Computed values

At the HSE06 level, Sn3O4 (space group No. 12) shows a calculated least direct gap of 2.53 eV and a calculated band gap with spin-orbit coupling of 1.81 eV. In the lab, Sn3O4 (phase not stated) shows a band gap of 2.9 eV (approximate value).
At the r2SCAN level, CsLiMgH4 (space group No. 160) shows a calculated least direct gap of 3.90 eV.
According to HSE06, Na4CaCd3Zr2O10 (space group No. 2) has a calculated least direct gap of 4.27 eV, a density of 5.26 g/cm³ and an energy above competing phases of 22 meV/atom.
At the r2SCAN+U+rVV10 level, CrTiF8 (space group P-1) shows a calculated least direct gap of 1.48 eV.
According to HSE06, NaScGeS4 (space group No. 62) has a calculated least direct gap of 2.60 eV.
According to r2SCANh, VO2F (space group No. 1) has a calculated least direct gap of 3.25 eV, a density of 3.68 g/cm³ and an energy above competing phases of 22 meV/atom.
According to r2SCAN+rVV10, PtWCl6 (space group No. 2) has a calculated least direct gap of 1.14 eV.
According to HSE06, Bi2Mg10Te7 (space group Imm2) has a calculated least direct gap of 2.11 eV.
According to HSE06, CsRb3Au4 (space group R-3m) has a calculated least direct gap of 2.58 eV and a calculated band gap with spin-orbit coupling of 2.54 eV.
According to HSE06, ZrTiO4 (space group No. 15) has a calculated least direct gap of 4.86 eV and a calculated band gap with spin-orbit coupling of 4.73 eV. Measurements on ZrTiO4 (alloy, Pbcn) find a band gap of 3.65 eV (diffuse reflectance at room temperature).
At the r2SCAN level, Y2Zn2TaN5 (space group No. 8) shows a calculated least direct gap of 1.46 eV.
According to HSE06, CsPbVSe4 (space group No. 62) has a calculated least direct gap of 2.05 eV and a calculated band gap with spin-orbit coupling of 1.96 eV.
According to r2SCAN, V6ZnSn (space group No. 141) has a calculated least direct gap of 0.21 eV.
At the HSE06 level, K4NaBi11Fe12O38 (space group No. 119) shows a calculated least direct gap of 2.46 eV.
According to HSE06, KLiLa5MoTc4O18 (space group No. 1) has a calculated least direct gap of 1.63 eV, a density of 6.72 g/cm³ and an energy above competing phases of 32 meV/atom.
According to HSE06, AlAsO4 (space group No. 190) has a calculated least direct gap of 5.82 eV.
According to r2SCAN+rVV10, OsSbSe (space group P21/c) has a calculated least direct gap of 1.41 eV.
At the r2SCAN+U level, Ta2MoO6 (space group No. 162) shows a calculated least direct gap of 0.61 eV.
According to HSE06, C14H8N2Se (space group No. 4) has a calculated least direct gap of 1.29 eV.
According to HSE06, pyrochlore Y2Ti2O7 (space group No. 227) has a calculated least direct gap of 4.52 eV.
According to HSE06, Ca(BH4)2 (space group P42/m) has a calculated least direct gap of 6.76 eV.
According to HSE06, LaBN2 (space group No. 167) has a calculated least direct gap of 3.08 eV.
According to HSE06, K3SmSb2 (space group No. 72) (remark: 4f levels left out) has a calculated least direct gap of 1.81 eV and a calculated band gap with spin-orbit coupling of 1.71 eV.
At the HSE06+D3 level, hexagonal CdTe (space group No. 186) shows a calculated least direct gap of 1.72 eV, a calculated band gap with spin-orbit coupling of 1.42 eV, a density of 5.95 g/cm³ and an energy above competing phases of 5 meV/atom. Experimentally, it has a density of 5.9 g/cm³ (wurtzite, 300 K). Experimentally, CdTe (P63mc) has a band gap of 1.47 eV (film, UV-Vis absorption).
According to r2SCAN, Li5BiO (space group P212121) has a calculated least direct gap of 1.62 eV.
At the HSE06 level, KYO2 (space group No. 166) shows a calculated least direct gap of 5.87 eV.
According to HSE06, Cr2ZrGeS6 (space group No. 43) has a calculated least direct gap of 1.38 eV.
At the rev-vdW-DF2 level, AuPS4 (space group No. 2) shows a calculated least direct gap of 1.34 eV.
At the r2SCAN+U level, SrZnNiO3 (space group No. 11) shows a calculated least direct gap of 2.55 eV.
According to r2SCAN+U, Mg2HfV2O6 (space group Pnma) has a calculated least direct gap of 2.73 eV.
At the HSE06 level, CaSeO4 (space group No. 63) shows a calculated least direct gap of 5.91 eV and a calculated band gap with spin-orbit coupling of 5.91 eV.
At the HSE06 level, Cs4PtAu2 (space group I-42d) shows a calculated least direct gap of 2.10 eV and a calculated band gap with spin-orbit coupling of 1.73 eV.